Calculated properties

rhombohedral Nb18AlB35 (R3m, No. 160) / OFR2 / D(E) averaged from about 0.4 eV below to about 0.4 eV above EF 0.349 states/eV per atom
phi-AgIn2, molybdenum incorporated on the indium sublattice, 1 in 16 / MACE-MPA-0 (machine-learned potential) / ΔE_sub 2.2 eV
cubic SrCaSi (110) (F-43m, No. 216), 5.2 Å film / hybrid DFT (HSE06) / EA 2.3 eV
monoclinic GeNO2 (Pm, No. 6) / r2SCAN+D3(BJ) / theoretical largest eigenvalue gap in the neighborhood of the Fermi level 4.188 eV / theoretical energy gap between occupied and unoccupied states 4.188 eV
monoclinic SbSeCl (P21/m, No. 11), 2D form, 2 layers / HSE06+D3(BJ) / theoretical lowest direct band-gap energy E_dir 1.828 eV / hole conductivity effective mass (directional harmonic mean) 1.264 m₀
trigonal NbW4Mo (P3m1, No. 156) / DFT (PBEsol) / D(E) averaged from about 0.2 eV below to about 0.2 eV above EF 0.401 states/eV per atom / arithmetic mean of the Voigt and Reuss shear moduli 134.5 GPa / Young's modulus (Voigt–Reuss–Hill average) 349.8 GPa / elastic stiffness coefficient c11 463.6 GPa / elastic stiffness coefficient c12 200.1 GPa / elastic stiffness coefficient c13 211.8 GPa
tetragonal Cd4OF6 (P42/nmc, No. 137), sulfur incorporated on the fluorine sublattice (site 1 of 2), 1 in 24 / r2SCAN+rVV10 / ΔE_sub 5.4 eV
monoclinic MgZn7SSe7 (Cm, No. 8), copper incorporated on the zinc sublattice (site 5 of 5), 7.14% Cu / DFT (LDA) (remark: doubtful) / total magnetization of the cell 0.365 μB / highest spin magnetic moment among all atomic sites 0.107 μB
Mg3N2 (Ia-3), Cr substituting for Mg, 1 in 24 / hybrid DFT (HSE06) / lattice parameter a 9.917 Å / average distance from the dopant site to its 4 nearest neighbors 2.163 Å / ΔV_atom/V_atom -0.073 %
Pt3Au (Pmmm), (110) surface, 11.4 Å film / hybrid DFT (HSE06) / D(E) averaged from about 0.2 eV below to about 0.2 eV above EF 0.981 states/eV per atom
tetragonal AgZn2InTe4 (I-42m, No. 121), cadmium incorporated on the indium sublattice, 1 in 4 / DFT (PBEsol) (remark: doubtful) / total magnetization of the cell 0.162 μB / highest spin magnetic moment among all atomic sites 0.014 μB
monoclinic RbTlIn2I4 (P2/m, No. 10) / DFT (PBEsol) / theoretical largest eigenvalue gap in the neighborhood of the Fermi level 1.664 eV / theoretical energy gap between occupied and unoccupied states 1.664 eV
trigonal In6PAs2Sb3 (P3m1, No. 156), nitrogen incorporated on the phosphorus sublattice, 1 in 4 / MACE-MPA-0 (machine-learned potential) / ΔE_sub 1.9 eV
orthorhombic Ag3CuIn (100) (Pnma, No. 62), 7.0 Å film / DFT (LDA) / E_vac − EF 4.5 eV
monoclinic Cd2SnBr6 (C2/m, No. 12), 2D form, 2 layers / HSE06+D3 / EA 3.5 eV
rhombohedral Ba2Pd3In (R-3m, No. 166), neutral palladium-on-indium antisite, 24-atom cell / DFT (r2SCAN) / D(E) averaged from about 0.4 eV below to about 0.4 eV above EF 0.421 states/eV per atom
orthorhombic Ca5Ag3 (Fmmm, No. 69) / DFT (r2SCAN) / D(E) averaged from about 0.4 eV below to about 0.4 eV above EF 0.650 states/eV per atom
orthorhombic InGa3As2Sb2 (Cmm2, No. 35), neutral indium-on-gallium antisite (site 2 of 2), 32-atom cell, from the pure elements / mBEEF (remark: doubtful: it includes the strain energy of another functional's geometry) / E_f -0.1 eV
stannite copper cadmium germanium selenide, tin incorporated on the germanium sublattice, 1 in 8 / DFT (r2SCAN) / ΔE_sub -0.2 eV
W3SiO8 (C222) / WC (remark: doubtful: it includes the strain energy of another functional's geometry) / mixing energy relative to WO2 and SiO2 in the I41/amd structure 67.71 meV/atom
tetragonal LaYBi (P4/nmm, No. 129) / hybrid DFT (HSE06) / D(E) averaged from about 0.4 eV below to about 0.4 eV above EF 0.662 states/eV per atom / arithmetic mean of the Voigt and Reuss shear moduli 34.52 GPa / Young's modulus (Voigt–Reuss–Hill average) 85.75 GPa / elastic stiffness coefficient c11 89.23 GPa / elastic stiffness coefficient c12 48.28 GPa / elastic stiffness coefficient c13 24.50 GPa
hexagonal HfGe2 (hafnium digermanide) (P6222, No. 180), (0001) surface, 11.6 Å film / DFT (LDA) / theoretical energy band gap 0.0 eV; vs observed: bulk HfGe2 (Cmcm): band gap 0 eV (a metal, no gap)
tetragonal MnRh5In4 (P4/mmm, No. 123) / DFT (r2SCAN) / D(E) averaged from about 0.2 eV below to about 0.2 eV above EF 0.315 states/eV per atom / near-EF spin polarization 8.95 % / highest spin magnetic moment among all atomic sites 4.117 μB
rhombohedral RhTeS2 (11-20) (R-3m, No. 166), 5.3 Å film / GAM (remark: doubtful: it includes the strain energy of another functional's geometry) / surface energy γ 0.4 J m⁻²
cubic V3Co (Pm-3n, No. 223), platinum incorporated on the cobalt sublattice, 1 in 8 / hybrid DFT (HSE06) / ΔE_sub -1.7 eV
rhombohedral LaNi2In (10-10) (R-3m, No. 166), 7.7 Å film / DFT (PBEsol) / D(E) averaged from about 0.2 eV below to about 0.2 eV above EF 0.674 states/eV per atom
tetragonal Pt4Si (P4/nmm, No. 129), neutral platinum-site vacancy (12-fold site), 40-atom cell, Si-rich / OFR2 (remark: doubtful: it includes the strain energy of another functional's geometry) / E_f 0.7 eV
orthorhombic Sc7Rh2Se2 (Imm2, No. 44) / PET-OMat-S (machine-learned potential) / V/N 21 Å³/atom
Nb4Mo5 (I4/mmm), V substituting for Nb, 1 in 12 / PET-OMAD-S (machine-learned potential) / ΔE_sub 0.1 eV
paratellurite (tellurium dioxide) / DFT (r2SCAN) / V/N 15 Å³/atom; vs observed: volume 14.70 Å³/atom (diffraction)
Pt5Se6Te4 (P-1), As substituting for Se (site 2 of 3), 1 in 12 / rVV10 / lattice parameter a 3.954 Å / length of lattice vector b 6.627 Å / c-axis length 14.56 Å / average distance from the dopant site to its 3 nearest neighbors 2.567 Å / ΔV_atom/V_atom -0.328 %
monoclinic Y4SiPTe2 (P2/m, No. 10) / PET-OMat-S (machine-learned potential) / Debye temperature from elastic constants 309.2 K